Computed values

Q: What does r²SCAN give for Y<sub>15</sub>WAu<sub>16</sub> (Fm-3m)?
A: The volume is 22.6 Å³ per atom.

Q: What does r²SCAN give for Ca<sub>2</sub>YNbO<sub>6</sub> (P2<sub>1</sub>/c)?
A: The volume is 13.1 Å³ per atom.

Q: What does r2SCANh give for TlMg<sub>16</sub>Ga<sub>7</sub>P<sub>8</sub>N<sub>32</sub> (Cm)?
A: The volume is 11.1 Å³ per atom.

Task: estimate the r²SCAN result for SrMg<sub>3</sub>O<sub>4</sub> (Pm-3m).
Answer: volume 11.9 Å³ per atom

Q: What does r2SCAN+rVV10 give for PbBi6Te10 (R-3m)?
A: The volume is 34.9 Å³ per atom.
Measurements on it find a volume of 33.75 Å³/atom (diffraction).

Q: What does r2SCAN+rVV10 give for HgZn<sub>2</sub>Te<sub>2</sub>S (Cmc2<sub>1</sub>)?
A: The volume is 26.9 Å³ per atom.

Q: What does r2SCANh give for MnV<sub>2</sub>O<sub>5</sub> (Cmcm)?
A: The volume is 13.0 Å³ per atom.

Q: What does HSE give for Sr<sub>3</sub>GaN<sub>3</sub> (P6<sub>3</sub>/m)?
A: The volume is 19.1 Å³ per atom.
Experimentally, it has a volume of 19.25 Å³/atom (235 K, diffraction).

Task: estimate the r2SCAN+rVV10 result for Ba<sub>5</sub>V<sub>5</sub>O<sub>14</sub> (Cm).
Answer: volume 14.3 Å³ per atom

Task: estimate the r2SCAN+rVV10 result for Li<sub>2</sub>Ti<sub>2</sub>Sb<sub>2</sub>O (I4/mmm).
Answer: volume 17.7 Å³ per atom

Task: estimate the r2SCAN+rVV10 result for YAsS (Pnma).
Answer: volume 20.6 Å³ per atom

Q: What does r²SCAN give for Pt<sub>6</sub>ZnSb (Fm-3m)?
A: The volume is 15.6 Å³ per atom.

Q: What does r2SCAN+rVV10 give for BaCuGa<sub>2</sub> (Cmcm)?
A: The volume is 22.4 Å³ per atom.

Q: What does r²SCAN give for La2Rh3Cu (R-3m)?
A: The volume is 18.4 Å³ per atom.

Q: What does GGA-PBEsol give for Hf<sub>4</sub>AuC<sub>2</sub>N (R-3m)?
A: The volume is 13.9 Å³ per atom.

Task: estimate the r2SCAN+rVV10 result for AuGeTe (P2<sub>1</sub>3).
Answer: volume 23.1 Å³ per atom